Computed values

When the (11-20) surface of Zn2SSe [P3m1] (7.9 Å film) is calculated with HSE06, the electron affinity χ is 3.27 eV.
When a neutral N monovacancy (V$_\text{N}$) (site 8 of 8) in ordered Ge$_{0.5}$Si$_{2.5}$N$_4$ [Pm, no. 6] (28-atom cell) is calculated with PBEsol (remark: doubtful), the largest single-site spin moment (m$_{max}$) is 0.088 Bohr magnetons.
When the (11$\bar{2}$0) facet of GaAlPSb [P3m1, no. 156] (8.2 Å film) is calculated with PBE (remark: doubtful: it includes the strain energy of another functional's geometry), the surface energy γ is 0.41 J/m2.
We ran PBE on a (001) slab of CuAl$_5$ (about 13 Å thick ({111} on the underlying cubic axes), with Mg for the outermost Al) (remark: doubtful) and found that its DOS near E$_F$ (about ±0.2 eV) is 0.361 states/eV per atom.
We ran SevenNet-0 (machine-learned potential) on the (010) surface of BaSrF2I2 [P21/m] (6.8 Å film) and found that its surface energy γ is 0.26 J/m2.
When the (100) surface of TiSiO4 [Cmmm] (15.7 Å film) is calculated with PBEsol, the calculated band gap E$_g$ is 0.86 eV.
When the (110) surface of AlN [Fm-3m] (15.7 Å film) is calculated with r2SCAN, the mean nearest-neighbour distance is 1.972 angstrom, the distance between the top and bottom atomic planes of the slab is 14.18 angstrom and the minimum atomic pair distance r$_{min}$ is 1.914 angstrom.
When a neutral Nb monovacancy (V$_\text{Nb}$) in Li$_2$TaNbO$_6$ [R3, no. 146] (40-atom cell, from the pure elements) is calculated with MACE-MPA-0+D3(BJ) (machine-learned potential), the formation energy is 16.72 eV.
We ran PBEsol on a substitutional Fe impurity at the Ni site (Fe$_\text{Ni}$) (next to 1 Au, 3 Cu, 6 Ni and 4 Sn) in Ni$_4$AuCuSn$_2$ [R$\bar{3}$m, no. 166] (25% Fe) and found that its DOS near E$_F$ (about ±0.4 eV) is 0.733 states/eV per atom, its spin polarization around the Fermi energy is -34.83 %, its net spin magnetic moment per cell is 2.202 Bohr magnetons and its largest single-site spin moment (m$_{max}$) is 2.068 Bohr magnetons.
We ran HSEsol on a two-dimensional crystal of 3R-MoSSe [R3m, no. 160] (2 layers) (remark: doubtful) and found that its electron affinity χ is 4.85 eV.
We ran PBE on a neutral Au vacancy (next to 2 As and 1 P) in Sr4Au4AsPBi2 [Imm2] (24-atom cell) and found that its calculated E$_{LUMO}$ − E$_{HOMO}$ is 0.000 eV.
When F substituting for O in SrPd3O4 [Pm-3n] (1 in 16) is calculated with PBEsol, the DOS near E$_F$ (about ±0.4 eV) is 0.250 states/eV per atom.
We ran vdW-DF2 on BiSbTe$_3$ [C2/m, no. 12] and found that its calculated lowest direct bandgap is 0.157 eV.
We ran PBE on P substituting for N in δ-WN [P-6m2] (1 in 18) and found that its DOS near E$_F$ (about ±0.4 eV) is 0.491 states/eV per atom.
We ran r2SCAN on a neutral Ti-on-Hf antisite in HfTi4N5 [R-3m] (40-atom cell) and found that its average outward displacement of the defect's nearest neighbors is -0.036 angstrom and its largest displacement of a host atom is 0.037 angstrom.
We ran LDA on the (0 1 0) facet of MgSn$_2$O$_3$ [P2$_1$/m, no. 11] (4.0 Å film) and found that its electron affinity χ is 2.75 eV.
When the (1 1 0) facet of HfTi$_2$ [C2/m, no. 12] (11.5 Å film) is calculated with LDA, the DOS near E$_F$ (about ±0.2 eV) is 1.268 states/eV per atom.
We ran PBEsol on Mg$_2$TiGeO$_6$ [R3, no. 146] and found that its harmonic mean of the directional hole effective masses is 1.592 m0, its highest Γ-point phonon frequency of the simulation cell is 693.8 cm-1 and its ΔH$_{mix}$ relative to MgTiO$_3$ (R$\bar{3}$) and MgGeO$_3$ (R$\bar{3}$) is 25.17 meV per atom.
We ran r2SCAN on a neutral Ni monovacancy (V$_\text{Ni}$) (next to 8 Co, 2 Mn and 2 Ni) in MnCo$_4$Ni$_3$ [P$\bar{4}$m2, no. 115] (32-atom cell) and found that its DOS near E$_F$ (about ±0.4 eV) is 0.807 states/eV per atom, its spin polarization around the Fermi energy is -60.06 %, its net spin magnetic moment per cell is 50.15 Bohr magnetons and its largest single-site spin moment (m$_{max}$) is 3.360 Bohr magnetons.
We ran LDA on A15 Ta$_3$Sn (remark: doubtful) and found that its DOS near E$_F$ (about ±0.4 eV) is 0.919 states/eV per atom.
In experiments on bulk SiO2 (P42/mnm), the optical gap is 8.75 eV (single crystal, 290 K, optical absorption threshold). When the (1 0 0) facet of stishovite (SiO$_2$) (10.5 Å film) is calculated with HSEsol, the calculated lowest direct bandgap is 6.612 eV.
When a neutral Zr-on-Pb antisite (site 1 of 2) in Pb3ZrTi2O9 [Pmm2] (30-atom cell) is calculated with BLYP (remark: doubtful), the net spin magnetic moment per cell is 0.212 Bohr magnetons and the largest single-site spin moment (m$_{max}$) is 0.057 Bohr magnetons.
When Ti2NbMoSi8 [C222] is calculated with PET-OMat-S (machine-learned potential), the compression modulus is 165 GPa.
We ran PET-MAD-S 1.6 (machine-learned potential) on MgZn$_3$Si$_4$N$_8$ [P1, no. 1] and found that its E$_{form}$ is -1.10 eV per atom.